DFT results

1. MnNi2 (space group I4/mmm): rev-vdW-DF2 (remark: not the ground state) volume 10.5 Å³ per atom
2. ScInN2 (space group R-3m): GGA-PBEsol hole mass (harmonic mean over directions) 0.413 m_e, shear modulus (Hill average) 121.2 GPa, Young's modulus (Hill average) 301.6 GPa, elastic constant C11 382.6 GPa, elastic constant C12 112.2 GPa
3. diindium monoxide (space group Pn-3m): GGA-PBE volume 23.0 Å³ per atom
4. ZrTaGe2 (space group R-3m): GGA-PBE density of states within about 0.2 eV of the Fermi level 0.553 states/eV per atom, mean Fermi velocity 4.418 10⁵ m/s, Drude plasma energy (mean over directions) 4.113 eV, Drude plasma energy (in the basal plane) 4.098 eV, Drude plasma energy (along c) 4.145 eV, resistivity times mean free path, ρλ (mean over directions) 15.09 10⁻¹⁶ Ω m²
5. hexagonal tungsten mononitride (space group P-6m2): MACE-MPA-0 (machine-learned potential) volume 9.8 Å³ per atom; vs observed: volume = 10.23 Å³/atom (diffraction)
6. BaTiO2S (space group P4/mmm), 2.5 GPa: GGA-PBEsol lattice constant a 4.063 Å, lattice constant c 4.717 Å, density 5.314 g/cm³, mean distance to the nearest neighbour 2.265 Å, shortest distance from O to its first shell of neighbours 2.032 Å, longest distance from O to its first shell of neighbours 2.032 Å
7. ordered ReS0.5Se0.5Te (space group P3m1): DFT-LDA (remark: doubtful: it includes the strain energy of another functional's geometry) formation energy -0.01 eV per atom
8. cubic perovskite lead metastannate: HSE calculated band gap 2.68 eV; vs observed: PbSnO3 (Fd-3m): band gap = 2.8 eV (powder, UV-vis diffuse reflectance)